Relaxed structures from a DFT study of Li on Ge's site in GeSe2 (I-42d)

They can include metastable forms and reference structures, such as a clean host or a free molecule. Learned potentials proposed many of the starting structures, and made any amorphous part.

A periodic cell (Ge31LiSe64, charge -1), relaxed in r2SCAN+rVV10:
96
Lattice="0 -11.5864 -9.6418 -11.5864 0 -9.6418 11.5864 0 -9.6418" pbc="T T T"
Ge -0.132 -8.932 -26.472
Se -1.629 -10.151 -25.113
Ge 2.87 -8.763 -24.154
Se -4.384 -10.087 -22.785
Se 1.473 -10.144 -22.831
Se -1.463 -7.172 -22.845
Ge -2.916 -11.58 -21.666
Ge -2.843 -5.67 -21.632
Se -7.273 -10.265 -20.586
Se -1.459 -10.147 -20.459
Se 4.378 -10.106 -20.494
Se -4.28 -7.169 -20.479
Se 1.466 -7.145 -20.495
Se -1.348 -4.208 -20.497
Ge 0.011 -11.576 -19.266
Ge 5.883 -11.511 -19.305
Ge -5.787 -5.797 -19.274
Ge 0.093 -5.638 -19.269
Se -7.253 -7.3 -18.167
Se -4.319 -4.314 -18.151
Se -4.409 -10.204 -18.14
Se 1.459 -10.1 -18.103
Se 7.271 -10.006 -18.095
Se 4.362 -7.189 -18.115
Se -1.359 -7.125 -18.116
Se 1.515 -4.169 -18.067
Se -0.878 -0.765 -18.08
Se -10.667 -10.788 -18.013
Ge -5.851 -8.765 -16.94
Ge 0.032 -8.621 -16.911
Ge 5.799 -8.62 -16.876
Ge 5.778 -2.954 -16.893
Ge 0.136 -2.615 -16.869
Se -7.349 -10.214 -15.792
Se -1.433 -10.076 -15.767
Se -10.207 -7.429 -15.794
Se -4.415 -7.278 -15.792
Se -7.17 -4.35 -15.83
Se -1.354 -4.145 -15.824
Se -4.224 -1.389 -15.79
Se 4.356 -10.065 -15.697
Se 1.474 -7.194 -15.685
Se 7.172 -7.172 -15.583
Se 4.401 -4.404 -15.606
Se 1.631 -1.426 -15.47
Ge -2.952 -8.693 -14.572
Ge 2.892 -8.662 -14.477
Ge -2.843 -2.838 -14.523
Ge 8.608 -8.591 -14.343
Ge 2.986 -2.98 -14.346
Se -4.407 -10.22 -13.533
Se -1.51 -7.157 -13.476
Se -7.104 -1.513 -13.517
Se 1.563 -10.298 -13.412
Se -7.263 -7.287 -13.364
Se -10.087 -4.408 -13.427
Se -4.308 -4.306 -13.369
Se 4.327 -7.267 -13.2
Se 1.468 -4.396 -13.193
Se 7.269 -4.295 -13.226
Se -1.45 -1.437 -13.213
Se 4.402 -1.506 -13.131
Ge -8.667 -5.799 -12.155
Ge -2.925 -5.808 -12.151
Ge -8.6 -0.249 -12.184
Ge -2.896 -11.417 -12.101
Ge 2.859 -5.881 -11.975
Ge 2.948 -0.004 -12.008
Li 0.522 -10.624 -10.966
Se -7.22 -4.348 -10.976
Se -10.147 -1.401 -11.034
Se -4.359 -7.256 -10.944
Se -1.473 -4.446 -10.853
Se -4.351 -1.479 -10.87
Se 7.298 -1.354 -10.876
Se -1.792 -9.915 -10.829
Se 1.364 -7.353 -10.841
Se 4.281 -4.399 -10.793
Se 1.478 -1.427 -10.806
Ge -5.795 -5.794 -9.749
Ge -5.854 -0.074 -9.688
Ge -0.097 -5.933 -9.618
Se 1.356 -4.459 -8.46
Se -4.37 -4.383 -8.487
Se -7.273 -1.564 -8.501
Se -1.438 -1.465 -8.463
Se 4.427 -1.368 -8.465
Se -1.512 -7.393 -8.393
Ge -0.031 -2.951 -7.26
Ge 5.864 -2.839 -7.296
Se -4.401 -1.47 -6.064
Se 1.467 -1.522 -6.128
Se -1.506 -4.324 -6.021
Ge 2.959 -2.95 -4.951
Ge -2.903 -2.824 -4.814
Se -1.471 -1.376 -3.634

A periodic cell (Ge31LiSe64, charge +1), relaxed in r2SCAN+rVV10:
96
Lattice="0 -11.5864 -9.6418 -11.5864 0 -9.6418 11.5864 0 -9.6418" pbc="T T T"
Se -1.336 -10.059 -25.176
Se -4.44 -10.265 -22.997
Se -1.592 -7.267 -22.908
Se 1.471 -10.083 -22.831
Se -1.572 -4.318 -20.642
Se 4.409 -10.19 -20.544
Se -7.468 -10.06 -20.499
Se -1.507 -10.144 -20.528
Se -4.401 -7.279 -20.521
Se 1.368 -7.133 -20.506
Ge -0.131 -5.699 -19.371
Ge -0.036 -11.571 -19.321
Ge -5.997 -11.508 -19.327
Ge -5.873 -5.894 -19.289
Ge 5.716 -5.781 -19.326
Se 1.169 -4.012 -18.28
Se 7.307 -10.176 -18.189
Se 1.388 -10.065 -18.176
Se 4.333 -7.314 -18.17
Se -4.332 -4.486 -18.152
Se -4.486 -10.118 -18.132
Se -1.511 -7.143 -18.107
Li 10.311 -10.956 -17.995
Se -7.31 -7.231 -17.984
Se -10.365 -10.32 -17.947
Se -2.09 -1.853 -17.699
Ge 5.825 -8.713 -16.986
Ge -0.034 -8.612 -16.962
Ge 5.597 -2.864 -16.979
Ge -11.389 -8.666 -16.808
Ge -5.837 -8.679 -16.822
Ge -0.202 -3.028 -16.642
Se -3.744 -1.599 -15.993
Se -1.48 -10.082 -15.784
Se 4.334 -10.105 -15.787
Se 7.23 -7.283 -15.752
Se 1.45 -7.149 -15.836
Se 4.175 -4.327 -15.774
Se -7.225 -10.105 -15.558
Se -4.356 -7.257 -15.615
Se 1.272 -1.48 -15.627
Se -10.121 -7.142 -15.52
Se -7.036 -4.195 -15.523
Se -1.337 -4.633 -15.346
Ge 2.931 -8.572 -14.63
Ge -2.886 -8.709 -14.462
Ge 8.597 -8.744 -14.48
Ge 2.787 -2.922 -14.464
Ge -8.676 -8.633 -14.407
Ge -2.691 -3.096 -14.226
Se 1.382 -9.956 -13.525
Se 4.352 -7.181 -13.356
Se 7.1 -4.395 -13.412
Se -10.172 -4.256 -13.309
Se 4.279 -1.47 -13.331
Se -4.213 -10.21 -13.2
Se -7.263 -7.167 -13.191
Se 1.425 -4.363 -13.169
Se -1.448 -7.348 -13.15
Se -4.336 -4.363 -13.147
Se -1.443 -1.455 -13.103
Se -7.455 -1.353 -13.124
Ge 2.615 -11.404 -12.126
Ge 2.891 -5.837 -12.053
Ge 8.537 -5.788 -12.142
Ge -8.757 -5.716 -12.077
Ge 2.896 -0.012 -12.07
Ge -2.882 -5.87 -11.967
Ge -3.006 -0.005 -12.015
Se 7.344 -1.514 -10.983
Se -10.824 -0.926 -11.013
Se -0.856 -10.769 -10.921
Se -4.413 -7.251 -10.838
Se 1.491 -7.31 -10.833
Se -1.441 -4.434 -10.778
Se 4.343 -4.398 -10.849
Se -7.323 -4.303 -10.835
Se -4.497 -1.396 -10.814
Se 1.474 -1.427 -10.811
Ge 5.912 -0.048 -9.798
Ge 0.033 -5.892 -9.613
Se 1.451 -4.367 -8.471
Se -4.487 -4.314 -8.465
Se -7.438 -1.367 -8.482
Se -1.461 -1.443 -8.478
Se 4.486 -1.417 -8.458
Se -1.376 -7.32 -8.381
Ge 5.888 -2.954 -7.372
Ge -0.028 -2.932 -7.311
Se -1.526 -4.404 -6.209
Se -4.477 -1.481 -6.151
Se 1.462 -1.455 -6.174
Ge -3.042 -2.998 -5.034
Ge 2.866 -2.81 -4.85
Se -1.475 -1.645 -3.92
Ge -2.694 -0.15 -2.57

A periodic cell (Ge31LiSe64, charge +3), relaxed in r2SCAN+rVV10 with forces of up to 0.11 eV/Å left:
96
Lattice="0 -11.5864 -9.6418 -11.5864 0 -9.6418 11.5864 0 -9.6418" pbc="T T T"
Se -1.273 -10.144 -25.272
Ge -2.869 -8.756 -24.153
Ge 2.645 -8.483 -23.867
Se -4.321 -10.286 -23.061
Se -1.525 -7.298 -22.865
Se 1.369 -10.1 -22.737
Ge 2.913 -11.568 -21.666
Ge 2.836 -5.719 -21.605
Se -7.381 -10.044 -20.576
Se -4.42 -7.26 -20.566
Se -1.569 -4.333 -20.63
Se -1.496 -10.151 -20.459
Se 4.415 -10.182 -20.474
Se 1.395 -7.154 -20.396
Ge -5.898 -11.484 -19.421
Ge 5.765 -5.819 -19.264
Ge -0.161 -5.716 -19.339
Se 1.118 -4.042 -18.189
Se 7.338 -10.224 -18.134
Se -4.492 -10.124 -18.068
Se 1.4 -10.086 -18.117
Se 4.372 -7.301 -18.073
Se -1.534 -7.179 -18.09
Se -7.321 -7.086 -18.125
Se -4.278 -4.46 -18.124
Li 1.832 -0.747 -18.012
Se -9.515 -9.737 -17.685
Se -2.117 -1.671 -17.588
Ge 5.868 -8.756 -16.952
Ge -5.926 -8.604 -16.998
Ge -5.696 -2.968 -16.988
Ge -0.05 -8.635 -16.935
Ge -11.415 -8.57 -16.637
Ge -0.357 -3.056 -16.645
Se -7.863 -9.977 -15.978
Se -3.796 -1.617 -15.908
Se -1.528 -10.111 -15.792
Se 7.339 -7.321 -15.781
Se 1.42 -7.171 -15.792
Se 4.171 -4.276 -15.825
Se 4.357 -10.128 -15.748
Se 1.135 -1.48 -15.611
Se -4.599 -7.386 -15.475
Se -7.033 -4.236 -15.507
Se -10.294 -6.953 -15.351
Se -1.388 -4.671 -15.308
Ge 2.932 -8.596 -14.63
Ge 2.849 -2.814 -14.526
Ge -2.921 -8.769 -14.441
Ge -2.733 -3.124 -14.187
Se 1.38 -9.975 -13.488
Se 4.3 -1.266 -13.466
Se 4.394 -7.178 -13.426
Se 7.153 -4.388 -13.417
Se -1.485 -7.33 -13.217
Se -10.141 -4.261 -13.222
Se 1.497 -4.262 -13.239
Se -4.157 -10.234 -13.062
Se -7.296 -7.231 -13.126
Se -4.37 -4.381 -13.081
Se -1.405 -1.534 -13.07
Se -7.409 -1.389 -13.106
Ge 2.668 -11.415 -12.15
Ge 2.982 -5.76 -12.159
Ge 8.572 -5.808 -12.158
Ge -2.899 -5.904 -11.953
Ge -2.913 -0.007 -12.036
Se 1.521 -7.237 -11.014
Se 4.376 -4.299 -10.916
Se 7.322 -1.554 -10.949
Se -10.725 -0.91 -10.854
Se -4.395 -7.303 -10.799
Se -1.453 -4.468 -10.754
Se -7.256 -4.331 -10.792
Se -4.421 -1.393 -10.849
Se 1.486 -1.437 -10.826
Se -0.851 -10.859 -10.704
Ge 0.11 -5.888 -9.681
Ge 5.788 -5.769 -9.727
Ge 5.921 -0.069 -9.739
Ge -0.002 -0.001 -9.646
Se -1.203 -7.581 -8.619
Se -7.267 -1.437 -8.595
Se 1.502 -4.42 -8.459
Se -4.395 -4.332 -8.464
Se -1.419 -1.499 -8.487
Se 4.471 -1.45 -8.436
Ge 0.022 -2.962 -7.305
Ge -5.86 -2.901 -7.302
Se -1.468 -4.419 -6.181
Se -4.401 -1.478 -6.115
Se 1.497 -1.493 -6.149
Ge -2.957 -2.998 -4.988
Ge 2.897 -2.85 -4.819
Se -1.403 -1.612 -3.874
Ge -2.65 -0.212 -2.449

A periodic cell (Ge31LiSe64, charge -2, net moment 1 μB), relaxed in r2SCAN+rVV10:
96
Lattice="0 -11.5864 -9.6418 -11.5864 0 -9.6418 11.5864 0 -9.6418" pbc="T T T"
Ge 0.014 -8.811 -26.518
Se -1.532 -10.091 -25.226
Se 1.476 -10.132 -22.884
Se -1.468 -7.188 -22.856
Se -4.372 -10.089 -22.832
Ge 2.924 -11.582 -21.688
Se -7.265 -10.222 -20.541
Se -1.467 -10.159 -20.492
Se 4.348 -10.132 -20.475
Se -4.308 -7.19 -20.486
Se 1.447 -7.177 -20.509
Se -1.398 -4.264 -20.464
Ge 5.842 -11.554 -19.293
Ge -5.793 -5.796 -19.283
Ge 0.046 -5.716 -19.267
Se -4.398 -10.177 -18.094
Se 1.43 -10.124 -18.1
Se 7.253 -10.07 -18.085
Se -7.252 -7.266 -18.134
Se -1.405 -7.203 -18.112
Se 4.357 -7.218 -18.093
Se -4.34 -4.319 -18.136
Se 1.447 -4.295 -18.016
Se -10.384 -10.481 -17.917
Se -1.216 -1.116 -17.928
Ge -5.83 -8.713 -16.911
Ge 0 -8.668 -16.886
Ge 5.789 -8.664 -16.866
Ge 5.792 -2.919 -16.861
Ge -0.02 -2.775 -16.877
Se -4.373 -7.242 -15.771
Se -7.226 -4.348 -15.778
Se -7.304 -10.133 -15.723
Se -1.469 -10.1 -15.719
Se 4.345 -10.12 -15.687
Se -10.198 -7.281 -15.666
Se 1.468 -7.27 -15.664
Se -1.396 -4.303 -15.666
Se -4.295 -1.453 -15.726
Se 7.185 -7.207 -15.611
Se 4.393 -4.376 -15.609
Se 1.526 -1.486 -15.588
Ge -8.705 -8.677 -14.486
Ge -2.964 -8.687 -14.524
Ge -2.889 -2.905 -14.492
Ge 2.862 -8.756 -14.433
Ge 8.654 -8.631 -14.403
Ge 2.922 -2.952 -14.403
Se -4.432 -10.194 -13.48
Se -7.163 -1.394 -13.49
Se -1.516 -7.185 -13.394
Se -10.082 -4.401 -13.396
Se -7.234 -7.267 -13.268
Se -4.359 -4.314 -13.271
Se -1.484 -1.446 -13.253
Se 1.473 -10.22 -13.229
Se 4.307 -7.283 -13.242
Se 1.462 -4.396 -13.209
Se 7.274 -4.301 -13.236
Se 4.362 -1.492 -13.192
Ge -2.914 -11.397 -12.066
Ge -8.67 -5.78 -12.1
Ge -2.928 -5.805 -12.101
Ge -8.677 -0.192 -12.072
Ge -2.934 -0.004 -12.051
Ge 2.862 -5.88 -12.006
Ge 8.722 -5.707 -12.006
Se -1.658 -9.963 -10.884
Se -4.345 -7.248 -10.867
Se -1.461 -4.409 -10.864
Se -7.27 -4.329 -10.856
Se -9.93 -1.629 -10.892
Se 1.452 -1.426 -10.853
Se 7.258 -1.364 -10.894
Se 1.39 -7.323 -10.828
Se 4.309 -4.4 -10.845
Se -4.357 -1.456 -10.842
Ge -5.801 -5.787 -9.692
Ge -5.849 -0.032 -9.659
Ge -0.051 -5.87 -9.63
Ge -0.006 0.001 -9.648
Se -4.366 -4.363 -8.453
Se 1.398 -4.378 -8.477
Se -1.442 -1.459 -8.456
Se -1.45 -7.29 -8.374
Se -7.257 -1.511 -8.44
Se 4.388 -1.408 -8.448
Ge 5.82 -2.878 -7.271
Ge -0.009 -2.918 -7.248
Se 1.459 -1.488 -6.077
Se -1.481 -4.314 -6.026
Se -4.355 -1.464 -6.035
Ge 2.956 -2.903 -4.886
Ge -2.867 -2.829 -4.787
Se -1.476 -1.363 -3.587
Li -0.005 -0.007 -0.542

A periodic cell (Ge31LiSe64, net moment 1 μB), relaxed in r2SCAN+rVV10:
96
Lattice="0 -11.5864 -9.6418 -11.5864 0 -9.6418 11.5864 0 -9.6418" pbc="T T T"
Se -1.317 -10.038 -25.14
Ge 2.921 -8.635 -24.008
Se -4.425 -10.173 -22.905
Se -1.557 -7.242 -22.863
Se 1.487 -10.101 -22.806
Ge 2.835 -5.736 -21.662
Se -1.503 -10.154 -20.491
Se 4.422 -10.21 -20.502
Se -7.455 -10.082 -20.471
Se -4.397 -7.252 -20.463
Se 1.369 -7.166 -20.476
Se -1.553 -4.327 -20.541
Ge -5.971 -11.522 -19.303
Ge 5.755 -5.796 -19.294
Ge -0.094 -5.724 -19.296
Ge -5.846 -5.847 -19.221
Se 1.279 -4.166 -18.156
Se 7.312 -10.204 -18.118
Se -4.466 -10.13 -18.103
Se 1.403 -10.106 -18.135
Se 4.363 -7.312 -18.13
Se -1.495 -7.191 -18.076
Se -7.285 -7.247 -17.97
Se -4.357 -4.424 -18.05
Li 10.437 -11.011 -17.947
Se -10.302 -10.236 -17.91
Se -1.866 -1.825 -17.882
Ge 5.844 -8.722 -16.942
Ge -0.019 -8.646 -16.925
Ge -5.748 -2.925 -16.867
Ge 5.629 -2.867 -16.941
Ge -5.818 -8.687 -16.794
Ge -11.382 -8.626 -16.762
Ge -0.186 -2.959 -16.724
Se 1.462 -7.181 -15.795
Se -1.467 -10.109 -15.736
Se 4.355 -10.117 -15.74
Se 7.246 -7.276 -15.717
Se 4.229 -4.331 -15.72
Se -4.122 -1.555 -15.729
Se -4.338 -7.267 -15.587
Se 1.333 -1.476 -15.637
Se -7.211 -10.104 -15.522
Se -7.175 -4.262 -15.527
Se -10.111 -7.122 -15.449
Se -1.356 -4.52 -15.367
Ge 2.944 -8.595 -14.582
Ge 8.56 -2.995 -14.61
Ge 2.798 -2.92 -14.454
Ge -2.864 -8.716 -14.427
Ge 8.627 -8.716 -14.433
Ge -2.839 -3.031 -14.316
Se 1.39 -9.963 -13.464
Se 4.361 -7.196 -13.307
Se 7.128 -4.397 -13.341
Se 4.293 -1.496 -13.281
Se 1.433 -4.387 -13.185
Se -10.192 -4.254 -13.195
Se -4.193 -10.206 -13.15
Se -1.426 -7.346 -13.135
Se -7.252 -7.178 -13.142
Se -4.349 -4.402 -13.138
Se -1.502 -1.47 -13.141
Se -7.462 -1.371 -13.094
Ge 2.612 -11.433 -12.075
Ge 8.575 -5.785 -12.068
Ge -2.868 -5.856 -11.974
Ge 2.902 -5.827 -12.023
Ge -2.989 -0.001 -12.016
Ge 2.912 -0.026 -12.041
Se -0.833 -10.73 -10.893
Se 7.365 -1.51 -10.909
Se -10.828 -0.916 -10.925
Se -4.355 -7.255 -10.791
Se 1.5 -7.294 -10.795
Se -1.422 -4.417 -10.789
Se 4.34 -4.387 -10.804
Se -7.298 -4.329 -10.794
Se -4.485 -1.394 -10.818
Se 1.455 -1.441 -10.82
Ge 5.903 -0.073 -9.718
Ge -0.03 0 -9.662
Ge 0.029 -5.869 -9.596
Se -1.462 -1.454 -8.459
Se 1.446 -4.362 -8.433
Se -4.457 -4.309 -8.44
Se 4.447 -1.456 -8.449
Se -7.409 -1.372 -8.444
Se -1.372 -7.294 -8.349
Ge -0.033 -2.928 -7.269
Se -1.521 -4.4 -6.155
Se -4.446 -1.48 -6.111
Se 1.435 -1.462 -6.1
Ge 2.836 -2.842 -4.787
Se -1.466 -1.644 -3.844
Ge -2.685 -0.143 -2.496

A periodic cell (Ge31LiSe64, charge +2, net moment 1 μB), relaxed in r2SCAN+rVV10:
96
Lattice="0 -11.5864 -9.6418 -11.5864 0 -9.6418 11.5864 0 -9.6418" pbc="T T T"
Se -1.324 -10.143 -25.298
Ge -2.865 -8.759 -24.148
Ge 2.808 -8.549 -23.988
Se -4.323 -10.262 -23.021
Se -1.512 -7.281 -22.89
Se 1.445 -10.081 -22.798
Ge -2.912 -11.582 -21.662
Ge 2.923 -11.562 -21.687
Ge 2.842 -5.72 -21.652
Se -4.407 -7.261 -20.559
Se -1.559 -4.333 -20.631
Se 4.437 -10.177 -20.501
Se -1.463 -10.134 -20.486
Se -7.376 -10.032 -20.542
Se 1.389 -7.145 -20.436
Ge -5.872 -11.45 -19.38
Ge 0.012 -11.566 -19.291
Ge 5.75 -5.801 -19.263
Ge -0.145 -5.717 -19.344
Se 1.134 -4.032 -18.203
Se 7.345 -10.199 -18.13
Se -4.44 -10.085 -18.08
Se 1.42 -10.056 -18.132
Se 4.365 -7.311 -18.085
Se -1.517 -7.168 -18.083
Se -7.285 -7.149 -18.061
Se -4.282 -4.445 -18.148
Li 1.833 -0.686 -17.972
Se -9.743 -9.755 -17.92
Se -2.095 -1.678 -17.592
Ge -5.684 -2.956 -16.993
Ge 5.867 -8.743 -16.943
Ge -5.868 -8.628 -16.879
Ge -0.029 -8.619 -16.929
Ge -11.42 -8.64 -16.738
Ge -0.336 -3.061 -16.642
Se -3.777 -1.61 -15.915
Se -1.479 -10.085 -15.752
Se -7.484 -10.02 -15.755
Se 1.435 -7.158 -15.774
Se 4.182 -4.275 -15.81
Se 4.354 -10.115 -15.736
Se 7.317 -7.316 -15.747
Se 1.145 -1.488 -15.589
Se -4.453 -7.304 -15.51
Se -7.018 -4.221 -15.506
Se -10.257 -7.064 -15.401
Se -1.38 -4.662 -15.299
Ge 2.937 -8.585 -14.604
Ge 2.841 -2.838 -14.5
Ge -2.881 -8.727 -14.416
Ge -2.718 -3.108 -14.179
Se 1.397 -9.967 -13.453
Se 4.38 -7.166 -13.383
Se 7.165 -4.375 -13.406
Se 4.31 -1.358 -13.392
Se -7.265 -7.177 -13.167
Se 1.477 -4.276 -13.214
Se -10.14 -4.243 -13.247
Se -4.128 -10.218 -13.07
Se -1.456 -7.321 -13.144
Se -4.352 -4.357 -13.063
Se -1.399 -1.514 -13.061
Se -7.391 -1.372 -13.105
Ge 8.581 -5.812 -12.158
Ge 2.691 -11.413 -12.119
Ge 2.956 -5.761 -12.11
Ge -2.88 -5.867 -11.918
Se 7.343 -1.527 -10.953
Se 1.521 -7.238 -10.941
Se 4.389 -4.319 -10.895
Se -10.71 -0.941 -10.878
Se -4.39 -7.271 -10.79
Se -7.296 -4.324 -10.769
Se -4.407 -1.374 -10.816
Se 1.509 -1.418 -10.807
Se -0.81 -10.867 -10.677
Se -1.44 -4.424 -10.734
Ge 5.772 -5.811 -9.691
Ge 5.938 -0.044 -9.745
Ge 0.091 -5.869 -9.635
Se -7.255 -1.403 -8.567
Se -1.297 -7.434 -8.52
Se 1.508 -4.38 -8.461
Se -1.411 -1.456 -8.466
Se -4.4 -4.326 -8.448
Se 4.491 -1.432 -8.445
Ge -5.862 -2.879 -7.284
Ge 0.032 -2.935 -7.298
Se -1.456 -4.391 -6.167
Se -4.403 -1.462 -6.096
Se 1.505 -1.467 -6.136
Ge -2.952 -2.979 -4.979
Ge 2.911 -2.832 -4.818
Se -1.394 -1.6 -3.864
Ge -2.618 -0.178 -2.437

A periodic cell (Ge31LiSe64, charge -1), relaxed in r2SCAN+rVV10:
96
Lattice="0 -11.5864 -9.6418 -11.5864 0 -9.6418 11.5864 0 -9.6418" pbc="T T T"
Li -0.999 -11.042 -27.593
Se -1.289 -10.028 -25.149
Ge -2.927 -8.71 -24.069
Ge 2.931 -8.617 -23.96
Se -4.401 -10.118 -22.857
Se 1.503 -10.098 -22.77
Se -1.528 -7.243 -22.846
Ge -2.978 -11.571 -21.636
Ge 2.833 -5.725 -21.606
Se 4.439 -10.222 -20.451
Se -7.429 -10.087 -20.481
Se 1.359 -7.166 -20.452
Se -1.585 -4.325 -20.461
Se -1.504 -10.145 -20.441
Se -4.405 -7.232 -20.421
Ge -0.022 -11.583 -19.274
Ge -5.962 -11.511 -19.28
Ge 5.785 -5.791 -19.272
Ge -5.813 -5.795 -19.164
Ge -0.083 -5.716 -19.248
Se 7.331 -10.221 -18.075
Se -4.461 -10.132 -18.058
Se 1.417 -10.118 -18.097
Se 4.385 -7.3 -18.104
Se -1.485 -7.215 -18.058
Se -1.677 -1.788 -18.098
Se -4.351 -4.353 -17.974
Se 1.339 -4.296 -18.034
Se -10.216 -10.117 -17.911
Se -7.258 -7.228 -17.946
Ge 5.864 -8.731 -16.929
Ge -0.006 -8.648 -16.896
Ge 5.645 -2.858 -16.913
Ge -5.802 -8.67 -16.759
Ge -5.796 -2.922 -16.758
Ge -0.188 -2.901 -16.815
Ge -11.359 -8.58 -16.737
Se 1.485 -7.186 -15.773
Se -1.454 -10.113 -15.709
Se 4.375 -10.115 -15.718
Se 7.262 -7.277 -15.704
Se 4.255 -4.317 -15.682
Se -4.315 -7.255 -15.56
Se -7.3 -4.317 -15.558
Se 1.355 -1.468 -15.644
Se -7.192 -10.079 -15.476
Se -10.102 -7.094 -15.384
Se -1.397 -4.412 -15.397
Se -4.437 -1.508 -15.447
Ge 2.964 -8.599 -14.558
Ge 8.571 -2.992 -14.56
Ge -2.846 -8.713 -14.403
Ge 2.798 -2.895 -14.447
Ge -2.913 -2.96 -14.345
Se 1.416 -9.952 -13.426
Se 4.384 -7.187 -13.292
Se 7.151 -4.415 -13.305
Se 1.445 -4.386 -13.186
Se 4.303 -1.501 -13.242
Se -4.182 -10.202 -13.129
Se -1.4 -7.349 -13.116
Se -7.25 -7.165 -13.086
Se -4.329 -4.408 -13.113
Se -10.198 -4.221 -13.106
Se -7.452 -1.35 -13.1
Se -1.527 -1.449 -13.144
Ge 2.599 -11.463 -12.036
Ge -2.848 -5.849 -11.97
Ge 2.927 -5.806 -12.012
Ge 8.609 -5.801 -12.027
Ge 2.93 -0.023 -12.005
Se -0.813 -10.667 -10.913
Se 7.374 -1.504 -10.877
Se 1.533 -7.273 -10.771
Se -1.401 -4.404 -10.788
Se 4.351 -4.366 -10.771
Se -7.274 -4.325 -10.759
Se -4.473 -1.378 -10.793
Se 1.453 -1.436 -10.803
Se -10.846 -0.885 -10.828
Se -4.309 -7.25 -10.747
Ge 5.911 -0.093 -9.653
Ge 0.047 -5.846 -9.587
Se -4.436 -4.291 -8.418
Se 1.454 -4.345 -8.407
Se -1.455 -1.454 -8.434
Se 4.428 -1.468 -8.413
Se -7.396 -1.362 -8.414
Se -1.353 -7.256 -8.325
Ge -0.025 -2.919 -7.235
Se -1.513 -4.391 -6.121
Se -4.433 -1.478 -6.066
Se 1.425 -1.456 -6.049
Ge 2.831 -2.85 -4.746
Se -1.459 -1.639 -3.791
Ge -2.677 -0.127 -2.447

A periodic cell (Ge31LiSe64, charge -1), relaxed in r2SCAN+rVV10:
96
Lattice="0 -11.5864 -9.6418 -11.5864 0 -9.6418 11.5864 0 -9.6418" pbc="T T T"
Se -1.352 -10.12 -25.294
Ge -2.815 -8.71 -24.103
Ge 2.898 -8.618 -23.975
Se -4.323 -10.094 -22.894
Se 1.506 -10.126 -22.777
Se -1.469 -7.218 -22.837
Ge -2.951 -11.566 -21.648
Ge 2.815 -5.733 -21.602
Se -7.399 -10.072 -20.519
Se -1.476 -10.153 -20.445
Se 4.456 -10.232 -20.44
Se -4.383 -7.23 -20.418
Se 1.356 -7.179 -20.44
Se -1.58 -4.326 -20.425
Ge -5.934 -11.481 -19.295
Ge 5.787 -5.808 -19.278
Ge -5.791 -5.788 -19.165
Ge -0.092 -5.744 -19.233
Se 7.379 -10.259 -18.073
Se 1.434 -10.132 -18.093
Se -9.9 -9.789 -18.076
Se 4.422 -7.317 -18.077
Se -4.451 -10.113 -18.049
Se -7.251 -7.224 -17.964
Se -1.489 -7.246 -18.043
Se 1.312 -4.326 -17.985
Li 0.763 -0.432 -17.987
Se -4.344 -4.359 -17.941
Se -1.492 -1.539 -17.919
Ge 5.924 -8.759 -16.935
Ge 0.001 -8.675 -16.885
Ge -11.397 -8.671 -16.808
Ge -5.807 -8.657 -16.748
Ge -0.266 -3.013 -16.744
Ge -5.807 -2.932 -16.745
Se 1.488 -7.202 -15.768
Se -1.45 -10.139 -15.699
Se 4.411 -10.123 -15.718
Se 7.32 -7.294 -15.711
Se 4.282 -4.305 -15.74
Se -4.311 -7.265 -15.532
Se -7.292 -4.34 -15.536
Se 1.246 -1.549 -15.534
Se -7.158 -10.069 -15.427
Se -10.202 -7.159 -15.38
Se -1.504 -4.5 -15.368
Se -4.441 -1.52 -15.435
Ge 3.002 -8.599 -14.574
Ge 8.599 -3.018 -14.583
Ge 2.888 -2.87 -14.459
Ge -2.851 -8.746 -14.389
Ge -2.95 -2.978 -14.304
Se 1.442 -9.939 -13.431
Se 4.426 -7.162 -13.339
Se 7.172 -4.429 -13.326
Se 4.369 -1.467 -13.254
Se 1.507 -4.336 -13.212
Se -4.162 -10.247 -13.108
Se -1.401 -7.391 -13.101
Se -7.283 -7.171 -13.092
Se -4.343 -4.432 -13.061
Se -10.212 -4.222 -13.097
Se -1.522 -1.491 -13.123
Se -7.426 -1.377 -13.119
Ge 2.654 -11.454 -12.084
Ge 2.972 -5.781 -12.051
Ge -2.835 -5.88 -11.959
Ge 8.627 -5.801 -12.029
Ge 2.957 -0.023 -12.011
Se -0.787 -10.715 -10.88
Se 7.39 -1.534 -10.87
Se -10.806 -0.923 -10.931
Se -4.321 -7.273 -10.757
Se 1.587 -7.26 -10.836
Se -1.357 -4.437 -10.817
Se 4.393 -4.351 -10.79
Se -4.465 -1.357 -10.81
Se 1.482 -1.448 -10.819
Se -7.299 -4.345 -10.738
Ge 0.091 -5.876 -9.61
Ge 5.94 -0.107 -9.649
Ge 0.006 -0.01 -9.645
Se -4.408 -4.287 -8.478
Se -1.429 -1.476 -8.464
Se -1.34 -7.293 -8.399
Se 1.491 -4.365 -8.432
Se 4.437 -1.475 -8.411
Se -7.358 -1.348 -8.437
Ge -5.893 -2.853 -7.312
Ge -0.001 -2.947 -7.266
Se -1.494 -4.417 -6.155
Se -4.397 -1.491 -6.084
Se 1.441 -1.483 -6.067
Ge 2.829 -2.875 -4.746
Se -1.442 -1.662 -3.805
Ge -2.641 -0.159 -2.425
